DFT results

monoclinic MnS6F2 (C2/m, #12), -1.2% (010) biaxial strain by rev-vdW-DF2 -> V/N 18.3 Å^3/atom
NiRu7 (P-6m2), -1.5% biaxial strain in the (10-10) plane by r2SCAN meta-GGA -> V/N 13.0 Å^3/atom
trigonal PbTlSbBr6 (P312, #149) by DFT (PBEsol) -> V/N 37.1 Å^3/atom
monoclinic Ni3Fe2Co2 (Cm, #8) by SevenNet-l3i5 (machine-learned potential) -> V/N 10.9 Å^3/atom
orthorhombic yttrium chromite, -0.8% uniaxial deformation along [100] by DFT (PBEsol) (remark: not the ground state) -> V/N 10.7 Å^3/atom
HfRhGe (Pnma) by r2SCAN meta-GGA -> V/N 16.3 Å^3/atom
hexagonal AuMgP (P6_3/mmc, #194) by r2SCAN meta-GGA -> V/N 18.2 Å^3/atom
trigonal Zr5SSe5Te4 (P3m1, #156) by rev-vdW-DF2 -> V/N 26.7 Å^3/atom
C4H6N2Se4 (P-1), at 1 GPa by PET-MAD-S 1.6+D3(BJ) (machine-learned potential) -> V/N 12.5 Å^3/atom
monoclinic Ga4SSe5 (C2/m, #12) by r2SCAN meta-GGA -> V/N 21.6 Å^3/atom
orthorhombic ZnMg2As2 (Ibam, #72), -1.5% uniaxial deformation along [001] by r2SCAN meta-GGA -> V/N 19.6 Å^3/atom
monoclinic Ta2SrAs2O11 (Cm, #8) by HSE06 hybrid DFT -> V/N 14.8 Å^3/atom
orthorhombic GaSH (Amm2, #38) by SevenNet-0+D3(BJ) (machine-learned potential) (remark: doubtful: it relaxed to a cell whose proportions differ from the given one's by over 8%) -> V/N 17.8 Å^3/atom
Sc4PdPt3 (R-3m) by SG4 -> V/N 17.4 Å^3/atom
cubic AlIrZrSr (F-43m, #216) by rSCAN -> V/N 19.4 Å^3/atom
orthorhombic Fe8Zr2SiGe3 (Amm2, #38), FM state by HSE06 hybrid DFT -> V/N 14.6 Å^3/atom
cubic CuMn4Te8 (F-43m, #216) by DFT (PBEsol) -> V/N 24.0 Å^3/atom
rhombohedral BiLu3O6 (R-3, #148) by SevenNet-0 (machine-learned potential) -> V/N 14.9 Å^3/atom
tetragonal Cu2AgFe (I-4m2, #119) by EAM (force field) -> V/N 13.6 Å^3/atom
trigonal Sc3As2Se (P-3m1, #164) by PET-OMat-S (machine-learned potential) -> V/N 20.7 Å^3/atom
Yb2NiPdSb2 (P-4m2) by HSEsol (remark: doubtful: the run may have ended in a false, metastable or unconverged electronic or spin state) -> V/N 22.3 Å^3/atom
orthorhombic RhLi2Cs2O4 (Immm, #71), +1% (001) biaxial strain by PET-OMat-S (machine-learned potential) -> V/N 16.9 Å^3/atom
TlI-type tin monosulfide, +1% (010) biaxial strain by optB88-vdW -> V/N 26.0 Å^3/atom; vs experiment: unstrained SnS (Pnma): volume = 24.54 Å³/atom (diffraction)
orthorhombic CuW (Pmma, #51) by DFT (PBEsol) -> V/N 13.6 Å^3/atom
rhombohedral WTiCSi (R3m, #160) by DFT (PBEsol) -> V/N 12.8 Å^3/atom
L10 IrTi, -1.6% uniaxial deformation along [001] by vdW-DF-cx -> V/N 14.7 Å^3/atom; vs experiment: unstrained IrTi (P4/mmm): volume = 14.74 Å³/atom (diffraction)
orthorhombic PdRh2La2Si3 (Amm2, #38) by PET-MAD-S 1.6 (machine-learned potential) -> V/N 19.1 Å^3/atom
tetragonal Ga2CuPdCa (I-4m2, #119), at a pressure of 10 GPa by r2SCAN meta-GGA -> V/N 16.5 Å^3/atom
rhombohedral AlYCO (R-3m, #166) by SCAN+rVV10 -> V/N 13.3 Å^3/atom
monoclinic Ga10Cu3FeBa2 (Cm, #8), at a pressure of 5 GPa by r2SCAN meta-GGA -> V/N 17.5 Å^3/atom
tetragonal NiPdPtFe (I-4m2, #119) by SOGGA -> V/N 12.9 Å^3/atom
tetragonal Zr5S4 (I4/m, #87) by DFT (PBEsol) -> V/N 19.9 Å^3/atom